Simulation summary

(0001)-oriented Hf4In3C2 surface (P-6m2) by DFT (r2SCAN) -> surface energy 0.7 J/m²
LaNiGa (P2_1/c) by DFT (r2SCAN) -> formation energy -0.6 eV per atom
Ca16Bi12Sc15NbS20 (R3m) by r2SCAN+rVV10 -> formation energy -1.8 eV per atom
rock-salt InN by r2SCAN+rVV10 -> calculated band gap 0.5 eV; vs measured: InN (P63mc): band gap 0.7 eV (photoluminescence)